DFT results

## orthorhombic ordered HgSe₀.₁₂₅Te₀.₈₇₅ (space group Pmm2)
r2SCAN results
a-axis length: 4.625 Å
b: 9.252 Å
cell parameter along the c axis: 12.99 Å
volumetric mass density: 7.696 g/cm^3
average nearest-neighbor distance: 2.804 Å

## cubic GeHf₅N₈ (space group F4̄3m)
PBEsol results
theoretical E_gap: 0.8 eV

## tetragonal triuranium silicide (U₃Si) (space group I4/mmm)
PBEsol results
bulk modulus: 162 GPa
measured: U3Si (I4/mcm): bulk modulus = 101.8 GPa

## HfSn2TiS8 (space group C2/m), +2.4% biaxial strain in the (001) plane
HSE06 results
a-axis length: 12.74 Å
b: 7.499 Å
cell parameter along the c axis: 7.123 Å
volumetric mass density: 4.253 g/cm^3
average nearest-neighbor distance: 2.500 Å
shortest Ti–neighbor distance in the first coordination shell: 2.445 Å

## rhombohedral BaMgZn₂ (space group R3m), -1% strain applied along the [0001] axis
r²SCAN+SOC results
theoretical E_gap: 0.0 eV

## cubic Mn₇Ge (space group Fm3̄m)
r2SCAN results
theoretical E_gap: 0.0 eV

## monoclinic MgIn₂Se₂Te₂ (space group C2)
rSCAN results
remark: doubtful
harmonic mean of the directional hole effective masses: 0.327 m_e

## trigonal MgCd₃Zn₂S₆ (space group P3m1), (112̄0) in-plane biaxial strain of -2%
PBEsol results
electron effective mass m*: 0.17 m_e

## stannite-type CZTS, +1.5% strain applied along the [110] axis
PBEsol results
average volume per atom: 20 Å^3/atom
measured: unstrained Cu2ZnSnS4 (I-4): volume = 20.02 Å³/atom (293 K, diffraction)

## orthorhombic mercury telluride (HgTe) (space group Pnma)
r²SCAN+D3(BJ) results
average volume per atom: 33 Å^3/atom
measured: HgTe (F-43m): volume = 33.50 Å³/atom (diffraction)

## TiSn2O6 (space group P-31m), on the lattice of ZrSn2O6
WC results
theoretical E_gap: 2.0 eV

## W3Mo3Ni2 (space group P4mm), +1.5% shear strain between [001] and [110]
HSE12+SOC results
electronic density of states near the Fermi level (within about 0.2 eV): 0.547 states/eV per atom